Simulation summary

Compound & Symmetry & System & Functional & Remark & Result & experiment \\
\hline
ordered KTa0.5Nb0.5O3 & No. 225 & neutral oxygen vacancy defect, 30 atoms per supercell, pure elements as reference & SevenNet-l3i5 (machine-learned potential) & - & defect formation energy 5.26 eV & - \\
ordered Hf0.5Zr0.5N & No. 123 & at a (001) biaxial strain of +1% & PBEsol & - & lattice constant a 3.232 Å; lattice constant c 4.516 Å & - \\
Zr2Fe & I4/mcm & - & r2SCAN+rVV10 & - & density of states within about 0.4 eV of the Fermi level 0.945 states/eV per atom & - \\
Au-Cd-In-Sn compound Au2CdInSn & No. 187 & - & SevenNet-l3i5 (machine-learned potential) & - & elastic constant C44 8.70 GPa & - \\
wurtzite CdSe & - & - & PBE & - & lattice constant a 4.388 Å; lattice constant c 7.160 Å & a = 4.3, c = 7.01 Å (wurtzite, 300 K) \\
AgInS2 (silver indium sulfide) & No. 166 & (11-20)-oriented surface, 3.8 Å thick & LDA & - & electron affinity 4.02 eV & - \\
ordered AlP0.8As0.2 & No. 82 & - & HSE06@PBE & - & calculated band gap 2.24 eV & - \\
TiPtSi2 (titanium platinum silicide) & No. 31 & germanium substitutional on silicon (site 1 of 2), with 6.25% germanium & PBE & - & lattice constant a 3.574 Å; lattice constant b 5.529 Å; lattice constant c 6.318 Å; mean distance from the doped site to its 8 nearest neighbours 2.629 Å; change in volume per atom 0.505 % & - \\
In-Bi compound InBi & - & (110)-oriented film, ~10 Å thick, outermost Bi replaced by P & PBE & - & mean distance to the nearest neighbour 2.707 Å; height between the outermost atoms 6.852 Å; distance from a replaced site to the nearest atom of the rest of the film 2.567 Å & - \\
IrSbS (100) & No. 31 & 5.8 Å thick & revPBE & - & surface energy 1.29 J/m² & - \\
γ-InSe & R3m & sheet, 2 layers & HSE06@PBE & - & ionization potential 5.99 eV & - \\
ScBiSb2Te6 & - & 2D sheet & PBE & doubtful & ionization potential 4.93 eV & - \\
Ge2BiSbTe5 (010) & No. 8 & 9.1 Å thick & HSE06 & - & calculated smallest direct gap 0.517 eV & - \\
Co-Fe compound CoFe & No. 65 & (100)-oriented surface, 8.3 Å thick & PBE & - & density of states within about 0.2 eV of the Fermi level 1.022 states/eV per atom; spin polarisation near the Fermi level -73.98 %; largest spin moment on one atom 2.804 μB & - \\
Mn-Fe-Co compound MnFeCo2 & No. 44 & (010)-oriented surface, 4.0 Å thick & PBE & - & density of states within about 0.2 eV of the Fermi level 0.907 states/eV per atom; spin polarisation near the Fermi level -51.59 %; largest spin moment on one atom 3.581 μB & - \\
hexagonal GaTe & - & 2D sheet, 1L & rev-vdW-DF2 & - & calculated band gap 1.46 eV & GaTe (P63/mmc): smallest direct gap = 1.45 eV (film, optical transmission) \\
diamond-cubic Ge & - & neutral monovacancy, calculated in a cell of 54 atoms & PBEsol & doubtful & density of states within about 0.4 eV of the Fermi level 0.143 states/eV per atom & - \\
Al & Fm-3m & - & r2SCAN+D4 & - & density of states within about 0.4 eV of the Fermi level 0.379 states/eV per atom & - \\
PdNiSi4 (palladium nickel silicide) & No. 166 & neutral carbon in an interstitial position, 24 atoms per supercell, pure elements as reference & PET-OMat-S (machine-learned potential) & doubtful: it relaxed to a cell whose proportions differ from the given one's by over 8% & defect formation energy 2.93 eV & - \\
Hf-Cd compound Hf2Cd & No. 139 & (001)-oriented surface, 13.7 Å thick & MACE-MPA-0 (machine-learned potential) & - & surface energy 2.52 J/m² & - \\
MoReSe4 & Cm & - & PBE+D3(BJ) & - & volume 19.5 Å³ per atom & - \\
LiScS2 (lithium scandium sulfide) & No. 187 & - & PBEsol & - & calculated band gap 0.96 eV & - \\
ordered SnSe0.5Te0.5 & No. 166 & - & PET-OMAD-S (machine-learned potential) & - & energy of formation -0.37 eV per atom & - \\
ordered Hg0.5Zn0.5S (11-20) & No. 160 & 4.0 Å thick & MACE-MPA-0+D3(BJ) (machine-learned potential) & - & surface energy 0.38 J/m² & - \\
rhombohedral Bi2Se3 & - & 2D sheet, 2L & RPBE & - & electron affinity 4.93 eV & - \\
La-Pd-Cd-Pb compound La2Pd4CdPb & No. 164 & (10-10)-oriented surface, 8.1 Å thick & PBEsol & - & work function 3.50 eV & - \\
Al3InSb4 & P-43m & - & LDA & - & density 4.813 g/cm³; mean distance to the nearest neighbour 2.662 Å; lattice constant a 6.176 Å; mean distance from In to its 4 nearest neighbours 2.757 Å; mean distance from Al to its 4 nearest neighbours 2.648 Å & - \\
4H-Cu (10-10) & No. 194 & 8.9 Å thick & rSCAN & doubtful: it includes the strain energy of another functional's geometry & surface energy 1.59 J/m² & Cu (Fm-3m): mean surface energy = 1.75 J/m² (in ultra high vacuum or helium) \\
SrCuNiAs2 & F222 & - & SevenNet-l3i5 (machine-learned potential) & - & volume 18.8 Å³ per atom & - \\
NbSeTe & P-3m1 & sheet, 3 layers & PBE+D3(BJ) & - & cleavage energy 0.62 J/m² & - \\
Ti-Co-Ni-Al compound TiCoNi2Al2 & No. 38 & (010)-oriented surface, 8.1 Å thick & PBEsol & - & work function 4.59 eV & - \\
ZrGe2O6 & No. 21 & - & r²SCAN & doubtful: it includes the strain energy of another functional's geometry & energy of formation -2.27 eV per atom & - \\